Simulation summary

LDA predicts that Li1 O6 Pb2 Ti1 (space group #146) has a near-Fermi-level density of states (DOS, window half-width ≈ 0.2 eV) of 0.288 states/eV per atom.

r²SCAN+rVV10 predicts that HfWSe4 (space group P2/m) (+2.25% biaxial strain in the (001) plane) has a near-Fermi-level density of states (DOS, window half-width ≈ 0.2 eV) of 0.578 states/eV per atom, a strain energy of 10.29 meV atom⁻¹ and a ⟨σ∥⟩ (tension positive) of 3.113 GPa.

r²SCAN+rVV10 gives B4 Cr2 In1 Ta1 (space group #47) a near-Fermi-level density of states (DOS, window half-width ≈ 0.2 eV) of 0.448 states/eV per atom.

HISS+SOC predicts that Ir5Ni3 (space group I-4m2) has a near-Fermi-level density of states (DOS, window half-width ≈ 0.2 eV) of 0.770 states/eV per atom.

r²SCAN+SOC gives Pt5Al3 (space group Cmmm) a near-Fermi-level density of states (DOS, window half-width ≈ 0.2 eV) of 0.306 states/eV per atom.

r²SCAN gives Sr2Zn3Cd5 (space group P-4m2) (on the lattice of Sr2Zn3Al5) (remark: doubtful) a near-Fermi-level density of states (DOS, window half-width ≈ 0.2 eV) of 0.464 states/eV per atom.

HSE gives ordered Cu2In0.5Al0.5 (space group #12) a near-Fermi-level density of states (DOS, window half-width ≈ 0.2 eV) of 0.192 states/eV per atom.

MS1 predicts that Ag1 Al6 Co1 Ru2 (space group #38) (at 20 GPa) has a near-Fermi-level density of states (DOS, window half-width ≈ 0.2 eV) of 0.326 states/eV per atom.

LDA gives Ba6MgPbO2 (space group Fm-3m) (+2% biaxial strain in the (001) plane, other dimensions held) a near-Fermi-level density of states (DOS, window half-width ≈ 0.2 eV) of 0.959 states/eV per atom, a strain energy of 6.700 meV atom⁻¹ and a ⟨σ∥⟩ (tension positive) of 1.607 GPa.

r²SCAN+SOC predicts that Al3 Au5 (space group #65) (on the lattice of Pt5Al3) has a near-Fermi-level density of states (DOS, window half-width ≈ 0.2 eV) of 0.238 states/eV per atom.

WC gives NiPt (space group Amm2) (-0.5% uniaxial strain along [001]) a near-Fermi-level density of states (DOS, window half-width ≈ 0.2 eV) of 1.680 states/eV per atom, a spin polarisation near the Fermi level of -66.58 % and a largest atomic spin magnetic moment of 0.824 μB. Experimentally, unstrained Ni0.5Pt0.5 (alloy, Fm-3m) has an ordered moment of 0.28 μB (for Ni, magnetic diffuse neutron scattering).

GGA-PBEsol predicts that L21 UNi2In (+1.2% biaxial strain in the (001) plane) has a near-Fermi-level density of states (DOS, window half-width ≈ 0.2 eV) of 1.531 states/eV per atom, an avg. Fermi velocity vF of 1.823 10⁵ m/s, a strain energy of 3.681 meV atom⁻¹ and a ⟨σ∥⟩ (tension positive) of 2.974 GPa.

r²SCAN-L gives Ag1 Ti1 (space group #123) a near-Fermi-level density of states (DOS, window half-width ≈ 0.2 eV) of 1.296 states/eV per atom and an avg. Fermi velocity vF of 3.701 10⁵ m/s.

HSEsol+SOC predicts that CaLaSe2 (space group P4/mmm) has a near-Fermi-level density of states (DOS, window half-width ≈ 0.2 eV) of 0.246 states/eV per atom and an avg. Fermi velocity vF of 9.075 10⁵ m/s.

WC gives Cu4 Ni1 Pt2 Rh1 (space group #139) (-0.5% biaxial strain in the (001) plane) a near-Fermi-level density of states (DOS, window half-width ≈ 0.2 eV) of 1.423 states/eV per atom.

r²SCAN+SOC predicts that Bi1 Nb2 Ni1 (space group #11) (+0.5% biaxial strain in the (010) plane) has a near-Fermi-level density of states (DOS, window half-width ≈ 0.2 eV) of 0.826 states/eV per atom, a strain energy of 0.362 meV atom⁻¹ and a ⟨σ∥⟩ (tension positive) of 0.507 GPa.